DFT results

PBE gives Al2 La1 O6 Y1 [R32, No. 155] (under uniaxial strain of -2.4% in the [0001] direction) a volume of 10.6 Å³/atom. In experiments on Nb (Im-3m), the volume is 18.56 Å³/atom (diffraction). EAM (force field) gives niobium (Nb) a volume of 18.1 Å³/atom. Measurements on NiFe (P4/mmm) find a volume of 11.49 Å³/atom (diffraction). EAM (force field) predicts that L10 NiFe [P4/mmm] has a volume of 11.3 Å³/atom. optB88-vdW predicts that Hf1 S1 Se1 [P2/m, No. 10] has a volume of 23.8 Å³/atom. LAK gives Cd1 Mg2 Pb1 [F-43m, No. 216] a volume of 26.0 Å³/atom. PET-OMAD-S (machine-learned potential) gives Mg1 O3 Zn2 [Imm2, No. 44] (-1.6% isotropic strain within the (001) plane) a volume of 11.7 Å³/atom. MACE-MPA-0 (machine-learned potential) predicts that TiRu3O8 [C2/m] has a volume of 10.9 Å³/atom. PBE gives Ce1 Ni1 Si2 [Cmcm, No. 63] (-3% isotropic strain within the (001) plane) a volume of 16.4 Å³/atom. PET-OMat-S (machine-learned potential) gives N5 Ta3 Zr2 [R-3m, No. 166] a volume of 11.3 Å³/atom. SevenNet-0+D3(BJ) (machine-learned potential) predicts that Al1 N6 Sc5 [C2/m, No. 12] (under uniaxial strain of -0.5% in the [100] direction) has a volume of 10.7 Å³/atom. PBE predicts that ordered Hg₀.₅Zn₀.₅Se₀.₂₅Te₀.₇₅ [Pm, No. 6] (+1% isotropic strain within the (001) plane) has a volume of 31.7 Å³/atom. PBEsol predicts that ordered AlP₀.₂₅As₀.₅Sb₀.₂₅ [Cm, No. 8] has a volume of 23.7 Å³/atom. PET-OMAD-S (machine-learned potential) predicts that Au2 Se4 Sn1 Zn1 [Aem2, No. 39] has a volume of 25.6 Å³/atom. PW91 predicts that Sn4Ge9Si3 [P3m1] (+3% uniaxial strain along [0001]) has a volume of 26.8 Å³/atom. In the lab, ZrC (Fm-3m) shows a volume of 12.98 Å³/atom (298 K, diffraction). SCAN predicts that rock-salt ZrC [Fm-3m] has a volume of 13.0 Å³/atom. As measured, CdTe (F-43m) has a volume of 34.01 Å³/atom (diffraction). LDA predicts that wurtzite CdTe [P63mc] has a volume of 32.6 Å³/atom. PBE predicts that ordered Sn₀.₅Ge₀.₅Se₀.₂₅Te₀.₇₅ [Cm, No. 8] (under uniaxial strain of -1.5% in the [001] direction) has a volume of 29.3 Å³/atom. When K1 Mn1 P1 (P4/nmm) is measured, the volume is 22.77 Å³/atom (diffraction). PBEsol predicts that K1 Mn1 P1 [P4/nmm, No. 129] has a volume of 25.9 Å³/atom. PBE predicts that Ba2 O9 Sr1 Ti3 [P3m1, No. 156] (+0.75% isotropic strain within the (001) plane) (remark: doubtful: the cells may differ in a second way, such as a distortion that only some of them made, so their differences needn't come from the stated change) has a volume of 13.3 Å³/atom. PBEsol gives CdZnS2 [P3m1] a volume of 22.0 Å³/atom. optB88-vdW predicts that ordered BaSi₁.₅Ge₀.₅ [Imm2, No. 44] (under uniaxial strain of +3% in the [010] direction) has a volume of 27.5 Å³/atom. PET-OMat-S (machine-learned potential) predicts that Cd1 Mn1 O2 [P3m1, No. 156] has a volume of 15.7 Å³/atom. r²SCAN predicts that Sn2Si2SO7 [Cm] has a volume of 12.8 Å³/atom. In experiments on unstrained ZnS (8-layer polytype, P63mc), the volume is 19.71 Å³/atom (diffraction). PET-OMat-S (machine-learned potential) predicts that ZnS [P3m1] (-1.2% biaxial strain in the (0001) plane) has a volume of 19.9 Å³/atom.